{"compound": "Cd3Sn3S4Se2", "space_group": "C2/m", "method": "r2SCAN meta-GGA", "volume [Å³/atom]": 23.5}
{"compound": "CsRb2I3Br6", "space_group": "C2/m", "method": "PET-OMAD-S (machine-learned potential)", "volume [Å³/atom]": 37.1}
{"compound": "Mg2SnSiN4", "space_group": "I-4", "system": "-4.5% (001) biaxial strain", "method": "PBEsol+D3", "volume [Å³/atom]": 11.9}
{"compound": "InAl3P3N", "space_group": "Pmm2", "method": "PET-MAD-S 1.6 (machine-learned potential)", "volume [Å³/atom]": 18.5}
{"compound": "NaMnO2", "space_group": "P2/c", "method": "SevenNet-0 (machine-learned potential)", "volume [Å³/atom]": 11.4, "measured": "NaMnO2 (C2/m): volume = 10.70 Å³/atom (diffraction)"}
{"compound": "W2CoNi2Si4", "space_group": "P3m1", "method": "DFT (PBEsol)", "volume [Å³/atom]": 13.8}
{"compound": "Hf4Te5S", "space_group": "C2/m", "method": "r2SCAN meta-GGA", "remark": "doubtful", "volume [Å³/atom]": 26.0}
{"compound": "TiB", "space_group": "I41/amd", "method": "r2SCAN meta-GGA", "volume [Å³/atom]": 10.6, "measured": "TiB (Pnma): volume = 10.67 Å³/atom (diffraction)"}